Calculated properties

At the DFT (PBEsol) level, WS₂ (tungsten disulfide) (space group Fd3̄m, cubic) shows a calculated density of 8.175 g/cc, a mean nearest-neighbour (NN) spacing of 2.413 Å, an a of 9.306 Å and a mean bond length between the W site and its 6 nearest neighbours of 2.413 Å. As measured, WS2 (phase not stated) has a density of 7.5 g/cm³ (hexagonal).

At the DFT (PBEsol) level, B₃NAsSb (space group P3m1, trigonal) shows a calculated density of 5.337 g/cc, a mean nearest-neighbour (NN) spacing of 1.871 Å, an a of 3.297 Å, a unit-cell parameter c of 8.036 Å and a mean bond length between the N site and its 4 nearest neighbours of 1.852 Å.

At the rev-vdW-DF2 level, Ge₂SSe (space group Cc, monoclinic) shows a calculated density of 4.758 g/cc, a mean nearest-neighbour (NN) spacing of 2.492 Å, an a of 7.573 Å, a b-axis lattice constant of 8.737 Å, a unit-cell parameter c of 10.81 Å and a β (conventional cell) of 90.17 degrees.

At the DFT (PBE) level, Li₄PdCdPb₂ (space group R3m, rhombohedral) shows a calculated density of 7.135 g/cc, a mean nearest-neighbour (NN) spacing of 2.803 Å, an a of 4.757 Å, a unit-cell parameter c of 23.55 Å and a mean bond length between the Pb site and its 14 nearest neighbours of 3.121 Å.

At the DFT (PBEsol) level, MnAl₃N (space group P4/mmm, tetragonal) shows a calculated density of 3.928 g/cc, a mean nearest-neighbour (NN) spacing of 2.137 Å, an a of 3.896 Å, a unit-cell parameter c of 4.173 Å and a mean first-shell distance at the Al site of 2.603 Å.

According to DFT (PBEsol), NiAs-type BeTe (space group P63/mmc) has a calculated density of 6.066 g/cc, a mean nearest-neighbour (NN) spacing of 2.655 Å, an a of 3.809 Å, a unit-cell parameter c of 5.952 Å and a smallest separation between any beryllium atom and another atom of 2.655 Å. Experimentally, BeTe (F-43m) has a density of 5.09 g/cm³.

According to rev-vdW-DF2, Sn₈C₇Ge (space group P3m1, trigonal) has a calculated density of 6.540 g/cc, a mean nearest-neighbour (NN) spacing of 2.227 Å, an a of 3.633 Å, a unit-cell parameter c of 24.58 Å and a mean first-shell distance at the Sn site of 2.213 Å.

According to DFT (PBE), CSi₇ (space group R3, rhombohedral) has a calculated density of 2.713 g/cc, a mean nearest-neighbour (NN) spacing of 2.093 Å, an a of 8.830 Å, a unit-cell parameter c of 5.671 Å and a mean bond length between the C site and its 4 nearest neighbours of 1.977 Å.

According to PBE+D3(BJ), SnNb2S6 (space group P-3m1) has a calculated density of 4.646 g/cc, a mean nearest-neighbour (NN) spacing of 2.503 Å, an a of 3.448 Å, a unit-cell parameter c of 17.25 Å and a mean bond length between the Nb site and its 6 nearest neighbours of 2.492 Å.

At the DFT (PBE) level, BSi₂N (space group Pmm2, orthorhombic) shows a calculated density of 3.021 g/cc, a mean nearest-neighbour (NN) spacing of 1.795 Å, an a of 2.621 Å, a b-axis lattice constant of 3.570 Å, a unit-cell parameter c of 4.758 Å and a mean bond length between the Si site and its 4 nearest neighbours of 2.228 Å.

According to DFT (PBE), cubic aluminum phosphide has a calculated density of 2.307 g/cc, a mean nearest-neighbour (NN) spacing of 2.384 Å, an a of 5.506 Å and a mean bond length between the Al site and its 4 nearest neighbours of 2.384 Å. Experimentally, it has a density of 2.4 g/cm³ (cubic, 300 K) and a = 5.46 Å (cubic).

At the DFT (PBEsol) level, CrNbS₄ (space group Cmmm, orthorhombic) (spins alternating (010) planes) shows a calculated density of 4.135 g/cc and a mean nearest-neighbour (NN) spacing of 2.326 Å.

At the DFT (PBE) level, NbSiC₂ (space group R3m, rhombohedral) shows a calculated density of 4.856 g/cc, a mean nearest-neighbour (NN) spacing of 1.966 Å, an a of 3.207 Å, a unit-cell parameter c of 16.70 Å and a mean bond length between the Nb site and its 4 nearest neighbours of 2.088 Å.

According to DFT (PBE), CuAu-ordered AlGaN₂ has a calculated density of 4.624 g/cc, a mean nearest-neighbour (NN) spacing of 1.923 Å, an a of 3.168 Å, a unit-cell parameter c of 4.462 Å and a mean bond length between the N site and its 4 nearest neighbours of 1.938 Å.

According to DFT (PBE), CaFe₂O₄ (calcium ferrite) (space group P1̄, triclinic) (remark: not the ground state) has a calculated density of 4.435 g/cc, a mean nearest-neighbour (NN) spacing of 1.941 Å, an a of 5.737 Å, a b-axis lattice constant of 5.787 Å, a unit-cell parameter c of 6.309 Å and a mean bond length between the Fe site and its 4 nearest neighbours of 1.872 Å. Measurements on CaFe2O4 (Pnma) find a density of 4.68 g/cm³.

According to DFT (PBE), SrMn₃V₄O₁₂ (space group Im3̄, cubic) has a calculated density of 5.170 g/cc, a mean nearest-neighbour (NN) spacing of 2.011 Å, an a of 7.467 Å and a mean bond length between the Sr site and its 12 nearest neighbours of 2.675 Å.

According to DFT (PBEsol), NbTiN₂ (space group P4/mmm, tetragonal) has a calculated density of 7.040 g/cc, a mean nearest-neighbour (NN) spacing of 2.143 Å, an a of 3.048 Å, a unit-cell parameter c of 4.285 Å and a mean bond length between the Nb site and its 6 nearest neighbours of 2.151 Å.

At the DFT (PBE) level, IrNi₃Si₂ (space group P3̄m1, trigonal) shows a calculated density of 10.06 g/cc, a mean nearest-neighbour (NN) spacing of 2.381 Å, an a of 3.947 Å, a unit-cell parameter c of 5.192 Å and a mean bond length between the Ir site and its 14 nearest neighbours of 2.648 Å.

According to DFT (PBEsol), PtCuIn (space group F4̄3m, cubic) has a calculated density of 11.96 g/cc, a mean nearest-neighbour (NN) spacing of 2.563 Å, an a of 5.920 Å and a mean bond length between the In site and its 4 nearest neighbours of 2.563 Å.

At the DFT (PBE) level, Sr2ZrTiO6 (space group P4mm) shows a calculated density of 5.039 g/cc, a mean nearest-neighbour (NN) spacing of 2.110 Å, an a of 4.038 Å, a unit-cell parameter c of 8.292 Å and a smallest separation between any titanium atom and another atom of 1.809 Å.

At the DFT (r2SCAN) level, CaF2-type nickel disilicide (-1.5% uniaxial strain along [001]) shows a calculated density of 4.912 g/cc, a mean nearest-neighbour (NN) spacing of 2.328 Å, a smallest first-neighbour distance of silicon of 2.328 Å, a longest Si–neighbour distance in the first coordination sphere of 2.328 Å and a strain averaged over the two transverse directions of 0.613 %. Experiment gives unstrained NiSi2 (cubic, Fm-3m) a density of 4.803 g/cm³.

At the DFT (PBEsol) level, ZrS₂ (zirconium disulfide) (space group I4₁/amd, tetragonal) shows a calculated density of 3.740 g/cc, a mean nearest-neighbour (NN) spacing of 2.527 Å, an a of 5.045 Å, a unit-cell parameter c of 10.84 Å and a smallest separation between any zirconium atom and another atom of 2.527 Å. When ZrS2 (P-3m1) is measured, the density is 3.82 g/cm³ (pycnometry).

At the DFT (PBEsol) level, SrSnNCl (space group R3m, rhombohedral) shows a calculated density of 4.811 g/cc, a mean nearest-neighbour (NN) spacing of 2.577 Å, an a of 3.644 Å, a unit-cell parameter c of 23.03 Å and a mean bond length between the Sr site and its 6 nearest neighbours of 2.711 Å.

At the DFT (PBE) level, TaWCB (space group P6̄m2, hexagonal) shows a calculated density of 12.15 g/cc, a mean nearest-neighbour (NN) spacing of 2.159 Å, an a of 3.739 Å, a unit-cell parameter c of 4.375 Å and a mean bond length between the B site and its 4 nearest neighbours of 2.166 Å.

At the DFT (PBEsol) level, ScInAl2N4 (space group P-42m) shows a calculated density of 4.480 g/cc, a mean nearest-neighbour (NN) spacing of 1.968 Å, an a of 4.589 Å, a unit-cell parameter c of 4.747 Å and a mean bond length between the In site and its 4 nearest neighbours of 2.143 Å.

According to DFT (PBEsol), MnRu (space group Pm-3m) has a calculated density of 10.05 g/cc, a mean nearest-neighbour (NN) spacing of 2.558 Å, an a of 2.954 Å and a mean bond length between the Ru site and its 8 nearest neighbours of 2.558 Å.

According to DFT (PBE), Pb₂HfNbO₆ (space group P4/mmm, tetragonal) has a calculated density of 9.284 g/cc, a mean nearest-neighbour (NN) spacing of 2.214 Å, an a of 5.825 Å, a unit-cell parameter c of 4.121 Å and a mean bond length between the Nb site and its 6 nearest neighbours of 2.038 Å.

At the DFT (PBE) level, AuAgPb₂ (space group Fm3̄m, cubic) shows a calculated density of 12.18 g/cc, a mean nearest-neighbour (NN) spacing of 3.170 Å, an a of 7.320 Å and a mean bond length between the Pb site and its 8 nearest neighbours of 3.170 Å.

At the DFT-LDA level, zinc-blende gallium phosphide shows a calculated density of 4.278 g/cc, a mean nearest-neighbour (NN) spacing of 2.333 Å, an a of 5.387 Å and a mean bond length between the Ga site and its 4 nearest neighbours of 2.333 Å. Measurements on GaP (F-43m) find a density of 4.13 g/cm³ (theoretical density) and a = 5.451 Å (powder X-ray diffraction).

At the DFT (PBEsol) level, In₄PAs₃ (space group Pm, monoclinic) shows a calculated density of 5.395 g/cc, a mean nearest-neighbour (NN) spacing of 2.594 Å, an a of 7.001 Å, a b-axis lattice constant of 4.259 Å, a unit-cell parameter c of 7.381 Å and a β (conventional cell) of 90.02 degrees.

At the rev-vdW-DF2 level, Ge₂Sb₂S₅ (space group P3̄m1, trigonal) shows a calculated density of 4.533 g/cc, a mean nearest-neighbour (NN) spacing of 2.693 Å, an a of 3.874 Å, a unit-cell parameter c of 15.48 Å and a mean bond length between the Sb site and its 3 nearest neighbours of 2.668 Å.

According to DFT (r2SCAN), KMnBi (space group P4/nmm, tetragonal) has a calculated density of 5.340 g/cc, a mean nearest-neighbour (NN) spacing of 3.120 Å, an a of 4.761 Å, a unit-cell parameter c of 8.315 Å and a mean bond length between the K site and its 8 nearest neighbours of 3.652 Å. Experiment gives it a = 4.747 Å (295 K, neutron powder diffraction).